DFT results

VSe$_2$ (R3m, no. 160), at 4 GPa
functional: LDA
net magnetization: 0.1 μ_B/atom

AgCNS (Pnnm, no. 58)
functional: HSE06
average volume per atom: 22 A^3/atom
experiment: volume 20.16 Å³/atom (diffraction)

MgCd2Zn3Te6 (P3m1)
functional: mBEEF
formation energy: -0.6 eV atom⁻¹

ZrS$_2$Br$_2$ (C2/m, no. 12), -1% biaxial strain in the (001) plane
functional: rVV10
average volume per atom: 26 A^3/atom